revPBE run on wurtzite cadmium selenide finished: volume = 30.8 Å³/atom [lab value: volume 28.05 Å³/atom (diffraction)]
revTPSS run on rhombohedral BiFe2AlO6 (R3, no. 146) finished: calculated Eg (direct) = 0.865 eV